Simulation summary

Compound & Symmetry & System & Functional & Result & measured \\
\hline
SrCaRu$_{2}$O$_{6}$ & Imm2, no. 44 & - & PBEsol & lattice parameter a 5.460 Å; unit-cell parameter b 7.696 Å; c 5.533 Å; density 6.083 g/cm³; average distance from each atom to its closest neighbor 2.052 Å; smallest first-neighbour distance of oxygen 1.965 Å & - \\
ZrNbSe$_{2}$Te$_{2}$ & P2/m, no. 10 & - & PBEsol & lattice parameter a 6.316 Å; unit-cell parameter b 3.607 Å; c 6.522 Å; density 6.678 g/cm³; average distance from each atom to its closest neighbor 2.683 Å; β angle of the conventional unit cell 91.73 degrees & - \\
RbTbNiS3 & Cmcm & - & PBE & lattice parameter a 3.980 Å; unit-cell parameter b 14.65 Å; c 10.52 Å & - \\
β-Si$_{3}$N$_{4}$ & P6$_{3}$/m, no. 176 & under 4 GPa pressure & PBEsol & lattice parameter a 7.585 Å; c 2.897 Å; density 3.228 g/cm³; average distance from each atom to its closest neighbor 1.728 Å; smallest first-neighbour distance of silicon 1.725 Å; largest Si–ligand distance in the first coordination shell 1.733 Å & Si3N4 (β, P63/m) at ambient pressure: a = 7.61, c = 2.91 Å, density 3.2 g/cm³ (whisker) \\
TiTaNbCo$_{9}$ & Amm2, no. 38 & under uniaxial strain of -4.5% in the [001] direction & PBE & lattice parameter a 3.689 Å; unit-cell parameter b 5.120 Å; c 14.71 Å; density 10.18 g/cm³; average distance from each atom to its closest neighbor 2.437 Å; smallest first-neighbour distance of titanium 2.428 Å & - \\
NiCuAl & P3m1, no. 156 & - & PBEsol & lattice parameter a 2.648 Å; c 5.959 Å; density 6.847 g/cm³; average distance from each atom to its closest neighbor 2.459 Å & - \\
tetragonal Al$_{2}$YLuO$_{6}$ & No. 123 & under 6 GPa & PBEsol & lattice parameter a 3.642 Å; c 7.284 Å; density 7.111 g/cm³; average distance from each atom to its closest neighbor 1.970 Å & - \\
rock-salt GeSe & - & - & PBEsol & lattice parameter a 5.559 Å; density 5.861 g/cm³; average distance from each atom to its closest neighbor 2.780 Å & a = 5.73 Å (high-temperature cubic B1); GeSe (orthorhombic, Pnma): density 5.6 g/cm³ (298 K) \\
KYTi$_{2}$O$_{6}$ & P4/mmm, no. 123 & under 3 GPa pressure & PBE & lattice parameter a 3.877 Å; c 7.734 Å; density 4.567 g/cm³; average distance from each atom to its closest neighbor 2.085 Å; smallest first-neighbour distance of titanium 1.922 Å; largest Ti–ligand distance in the first coordination shell 1.954 Å & - \\
ScCd$_{4}$ & I4/m, no. 87 & under uniaxial strain of -3% in the [001] direction & PBEsol & lattice parameter a 6.787 Å; c 4.422 Å; density 8.065 g/cm³; average distance from each atom to its closest neighbor 2.966 Å; smallest first-neighbour distance of scandium 3.053 Å; largest Sc–ligand distance in the first coordination shell 3.148 Å & - \\
ScNiSn & Pnma & - & PBE & lattice parameter a 6.660 Å; unit-cell parameter b 4.381 Å; c 7.503 Å & a = 6.625, b = 4.333, c = 7.536 Å (diffraction, on the paper's own axes) \\
HfZrBr$_{4}$Cl$_{4}$ & P2, no. 3 & under uniaxial strain of +3% in the [100] direction & PBE+D3(BJ) & lattice parameter a 6.528 Å; unit-cell parameter b 7.558 Å; c 6.498 Å; density 3.975 g/cm³; average distance from each atom to its closest neighbor 2.472 Å; smallest first-neighbour distance of chlorine 2.316 Å & - \\
Sc$_{3}$AlGaN$_{5}$ & Imm2, no. 44 & (010) biaxial strain, ε = +1.5% & PBE & lattice parameter a 3.137 Å; unit-cell parameter b 4.410 Å; c 15.57 Å; density 4.649 g/cm³; average distance from each atom to its closest neighbor 2.162 Å; smallest first-neighbour distance of gallium 2.127 Å & - \\
Sb$_{2}$WO$_{6}$ & Aea2, no. 41 & (010) biaxial strain, ε = -2% & PBEsol & lattice parameter a 5.208 Å; unit-cell parameter b 17.40 Å; c 5.311 Å; density 7.225 g/cm³; average distance from each atom to its closest neighbor 1.938 Å; smallest first-neighbour distance of antimony 2.034 Å & unstrained Sb2WO6 (tungstibite, P21212): density 6.9 g/cm³ (single crystal) \\
HgP$_{2}$Cr$_{2}$O$_{8}$ & Fddd, no. 70 & - & PBE+U & lattice parameter a 7.064 Å; unit-cell parameter b 11.72 Å; c 16.20 Å & - \\
InGaAl2O6 & Cm & +1.5% uniaxial strain along [001] & LDA & lattice parameter a 11.20 Å; unit-cell parameter b 2.979 Å; c 6.270 Å; density 5.508 g/cm³; average distance from each atom to its closest neighbor 1.871 Å; smallest first-neighbour distance of aluminum 1.738 Å & - \\